Calculated properties

* LaFeAl2O6 (Fm-3m): PBEsol (remark: not the ground state) volume 10 Å³/atom
* monoclinic Zn2ZrTiO6 (C2/m), (001) in-plane biaxial strain of -2%: PBE volume 13 Å³/atom
* tetragonal NaAlHf2O6 (P4/mmm): MACE-MPA-0 (machine-learned potential) volume 14 Å³/atom
* orthorhombic OsS2 (Pnnm): PBEsol volume 15 Å³/atom; vs measured: OsS2 (Pa-3): volume = 14.79 Å³/atom (diffraction)
* hexagonal ZnTe (P63mc), pressure: 6 GPa: PBEsol volume 25 Å³/atom; vs measured: ZnTe (P63mc) at ambient pressure: volume = 27.59 Å³/atom (diffraction)
* FeNiP2Br2 (Pm), at 3 GPa: PBEsol volume 16 Å³/atom
* Sn3GeO8 (Cmmm), +1% uniaxial strain along [010]: PBEsol volume 12 Å³/atom
* FeNi2Zn (Pmmm): PET-OMat-S (machine-learned potential) volume 12 Å³/atom